{"compound": "C5H3I2N", "space_group": "Fmm2", "observed": "volume = 16.30 Å³/atom (148 K, diffraction)", "method": "r2SCAN+D3(BJ)", "cell volume per atom [Å3/atom]": 16.1}
{"compound": "hexagonal ScCdGa", "space_group": "P-6m2", "method": "LDA", "cell volume per atom [Å3/atom]": 18.2}
{"compound": "Mo2CrSi6", "space_group": "C222", "method": "r2SCAN", "cell volume per atom [Å3/atom]": 12.8}
{"compound": "rhombohedral Co4Cu", "space_group": "R-3m", "method": "EAM (force field)", "arithmetic mean of the Voigt and Reuss shear moduli [GPa]": 60.86, "E_Hill [GPa]": 162.1, "C11 [GPa]": 271.3, "C12 [GPa]": 119.9, "C13 [GPa]": 94.16, "C33 [GPa]": 288.2}